We ran the study of a defect (r2SCAN, against HSE06's band edges) on a N_{O} center in forsterite (Mg₂SiO₄) (Pnma) and found that its ΔE_f of the defect at midgap under optimal growth conditions for its formation is 2.08 eV.

When Sr₇CaSn₈F₄₈ (Fm3̄m) is calculated with r2SCAN0, the calculated bandgap energy is 9.6 eV.

When Na₂SeO₃ (P3̄) is calculated with r2SCAN+rVV10, the average volume per atom is 14 Å³ per atom. In experiments on Na2SeO3 (P21/c), the volume is 14.03 Å³/atom (293 K, diffraction).

When the (001) surface of B19 MoRh is calculated with the study of adsorption in the RPA (on RPBE's orbitals and structures), the E_top − E_other for CO (RPA, most favorable other site) is 0.01 eV.

When the (112̄0) surface of Sc₃Si₅ (P6̄2m) is calculated with r2SCAN meta-GGA, the specific surface energy is 1.2 J m-2.

We ran r2SCAN meta-GGA on MnNi6Zn (P4/mmm) and found that its site magnetic moment (max.) is 3.48 μ_B, its magnetisation μ_0M is 0.88 T, its magnitude of the spin polarisation of the Fermi-level density of states is 40 % and its FM stabilisation energy against the most favourable competing order is 39 meV per magnetic atom.

When the (131) surface of Sc₆As₅Se (C2/m) is calculated with r2SCAN meta-GGA, the E_vac − E_F is 3.8 eV.

We ran r2SCAN meta-GGA on the (110) surface of Au₂Al (Pnma) and found that its E_vac − E_F is 4.8 eV.

When orthorhombic LaScO₃ is calculated with r2SCAN+rVV10, the vertical energy gap from the conduction band edge to the next band up is 0.25 eV, the smallest separation ΔE_min to the next band for near-edge hole states is 0.00 eV, the minimum eigenvalue of the hole effective-mass tensor is 1.64 mₑ, the maximum eigenvalue of the hole effective-mass tensor is 3.68 mₑ, the abs(E_v↑ − E_v↓) is 0.00 eV and the splitting between the top two valence bands at the VBM is 0.03 eV.

When BaCaO₂ (R3̄m) is calculated with r2SCAN meta-GGA, the direction-averaged CLTE at 300 K (full QHA with r2SCAN) is 16.5 10⁻⁶/K and the r²SCAN fraction of the positive part of CTE(300 K) compensated by modes with γ_i < 0 is 0.00 %.

We ran DD-RSH-CAM with spin-orbit coupling on Ag2SiSe3 (P21/c) and found that its calculated bandgap energy is 2.1 eV.

When In₄GeSb₂Te (I4̄2m) is calculated with r2SCAN meta-GGA, the volumetric mass density is 5.51 g/cm3, the E_hull (compound itself excluded from the hull) is -2 meV atom⁻¹ and the atomization energy per atom is 2.84 eV atom⁻¹.

We ran DD-r2SCANH with spin-orbit coupling on columbite-type MgNb₂O₆ and found that its calculated bandgap energy is 6.1 eV. Experimentally, it has an optical gap of 4.2 eV (single crystal, 15 K, optical absorption edge).

When Ti₄Ga₃Ge₅ (I4̄m2) is calculated with r2SCAN meta-GGA, the volumetric mass density is 6.63 g/cm3, the atomization energy per atom is 4.32 eV atom⁻¹ and the density of states at the Fermi energy is 0.458 per eV per atom.

We ran r2SCAN meta-GGA on the (001) surface of CrUO₄ (Pbcn) and found that its specific surface energy is 1.4 J m-2.

We ran r2SCAN+rVV10 on the (001) surface of FeCd₁₁As₂₄ (C222) and found that its specific surface energy is 1.0 J m-2.